{"formula": "RbMnC3N3", "sg": "Fm-3m", "case": "on the lattice of CsMnC3N3", "xc": "DFT (LDA)", "density of states within about 0.4 eV of the Fermi level [states/eV per atom]": 0.245, "spin polarisation near the Fermi level [%]": -81.95, "largest spin moment on one atom [μB]": 1.353}
{"formula": "FeIr2", "sg": "C2/m", "case": "spins up-up-down", "xc": "DFT (r2SCAN)", "largest spin moment on one atom [μB]": 3.139}
{"formula": "SnSi6CGe6", "sg": "Cm", "xc": "DFT-PBEsol", "formation energy [eV per atom]": 0.14}
{"formula": "Fe5PtCoNi3", "sg": "P4mm", "case": "+1.6% biaxial strain in the (001) plane, other dimensions held", "xc": "DFT-PBEsol", "magnetic moment [μB per atom]": 1.72}
{"formula": "TaFeAs", "sg": "P-62m", "xc": "DFT-PBEsol", "volume [Å³ per atom]": 13.6}
{"formula": "SnGe3S4", "sg": "Pmmm", "xc": "DFT (LDA)", "density of states within about 0.2 eV of the Fermi level [states/eV per atom]": 0.035}
{"formula": "Sc2Te", "sg": "P63mc", "xc": "MS-B86bl", "volume [Å³ per atom]": 26.7}
{"formula": "InSnCrCl6", "sg": "P3", "xc": "PBEsol+DMFT", "computed band gap [eV]": 1.79}
{"formula": "Mn3AuN", "sg": "P-4m2", "case": "+3% biaxial strain in the (110) plane", "xc": "DFT-PBEsol", "computed band gap [eV]": 0.00}
{"formula": "MoNbSeTe3", "sg": "P3m1", "xc": "r²SCAN+rVV10", "magnetic moment [μB per atom]": 0.14}
{"formula": "tin(II) oxide", "sg": "Pmn21", "case": "-1.5% biaxial strain in the (100) plane, other dimensions held", "xc": "r²SCAN+rVV10", "hole mass (harmonic mean over directions) [m_e]": 0.759, "energy relative to the unstrained cell [meV/atom]": 1.766, "mean in-plane stress, positive in tension [GPa]": -0.724}
{"formula": "C14H8Se2", "sg": "Pbca", "xc": "N12", "remark": "doubtful", "electron effective mass [electron masses]": 3.48}
{"formula": "titanium monosilicide", "sg": "Cmmm", "case": "+0.5% uniaxial strain along [001]", "xc": "SG4", "density of states within about 0.2 eV of the Fermi level [states/eV per atom]": 0.536, "mean Fermi velocity [10⁵ m/s]": 4.361, "energy relative to the unstrained cell [meV/atom]": 0.195, "uniaxial stress, positive in tension [GPa]": 0.934}
{"formula": "Ba2AgLiTe2F2", "sg": "P-4m2", "case": "+4.5% shear strain between [001] and [100]", "xc": "DFT (r2SCAN)", "median energy of the optical transitions [eV]": 5.323, "energy relative to the unstrained cell [meV/atom]": 4.498, "shear stress [GPa]": 1.276}
{"formula": "CsBaH3", "sg": "Pm-3m", "xc": "DFT-PBEsol", "bulk modulus [GPa]": 17}
{"formula": "indium(II) telluride", "sg": "Pm-3m", "xc": "HSE12s", "computed band gap [eV]": 0.00, "measured": "InTe (tetragonal TlSe-type, I4/mcm): band gap 0.4 eV (77 K, scanning tunnelling spectroscopy)"}
{"formula": "YNi7Al4", "sg": "Pm", "xc": "DFT (r2SCAN)", "formation energy [eV per atom]": -0.45}
{"formula": "gamma-titanium monoaluminide", "case": "-0.5% uniaxial strain along [001]", "xc": "LDA (VWN)", "computed band gap [eV]": 0.00, "measured": "unstrained TiAl (phase not stated): band gap 0 eV (metallic, no gap)"}
{"formula": "Al7NSb6", "sg": "I-4m2", "xc": "DFT (r2SCAN)", "computed band gap [eV]": 0.55}
{"formula": "Ru3Rh3Al2", "sg": "Pmmm", "xc": "DFT (r2SCAN)", "formation energy [eV per atom]": -0.24}
{"formula": "BaMgO2", "sg": "P4/mmm", "xc": "HISS", "computed smallest direct gap [eV]": 3.050, "shear modulus (Hill average) [GPa]": 54.56, "Young's modulus (Hill average) [GPa]": 138.7, "elastic constant C11 [GPa]": 164.5, "elastic constant C12 [GPa]": 70.70, "elastic constant C13 [GPa]": 62.16}
{"formula": "AuGaGeSe4", "sg": "I-4", "xc": "DFT (r2SCAN)", "bulk modulus [GPa]": 40}
{"formula": "CsKNa2Mg4P4", "sg": "I4mm", "xc": "N12", "volume [Å³ per atom]": 24.5}
{"formula": "YCu2AlGa", "sg": "I4mm", "xc": "DFT (LDA)", "remark": "doubtful: it includes the strain energy of another functional's geometry", "formation energy [eV per atom]": -0.42}
{"formula": "Zn6N", "sg": "P-31m", "xc": "MACE-MPA-0 (machine-learned potential)", "elastic constant C11 [GPa]": 83.71, "elastic constant C12 [GPa]": 74.30, "elastic constant C13 [GPa]": 73.39, "elastic constant C33 [GPa]": 107.6, "elastic constant C44 [GPa]": 13.77}
{"formula": "Rh3CuAl2", "sg": "P3m1", "xc": "DFT-PBEsol", "density of states within about 0.2 eV of the Fermi level [states/eV per atom]": 0.571, "shear modulus (Hill average) [GPa]": 90.33, "Young's modulus (Hill average) [GPa]": 234.7, "elastic constant C11 [GPa]": 336.7, "elastic constant C12 [GPa]": 117.7, "elastic constant C13 [GPa]": 114.4}
{"formula": "MgCoCu2B", "sg": "P4/mmm", "xc": "DFT-PBEsol", "formation energy [eV per atom]": 0.00}
{"formula": "Ta2WFe", "sg": "P4/mmm", "case": "spins alternating (100) planes", "xc": "r²SCAN-L", "remark": "doubtful: it includes the strain energy of another functional's geometry", "energy relative to the ferromagnetic start [meV per Fe atom]": 62.23}
{"formula": "cobalt arsenide sulfide", "sg": "P21/c", "xc": "PET-OMat-S (machine-learned potential)", "formation energy [eV per atom]": -0.44}
{"formula": "Ni3AgCu2Al2", "sg": "Pmmm", "xc": "AM05", "remark": "doubtful: it includes the strain energy of another functional's geometry", "formation energy [eV per atom]": -0.29}
{"formula": "LaNiSi", "sg": "I41md", "xc": "DFT (r2SCAN)", "density of states within about 0.2 eV of the Fermi level [states/eV per atom]": 0.737}
{"formula": "NiAs-type CrTe", "sg": "P63/mmc", "xc": "DFT (LDA)", "orbital moment of the most magnetic element [μB]": 0.007}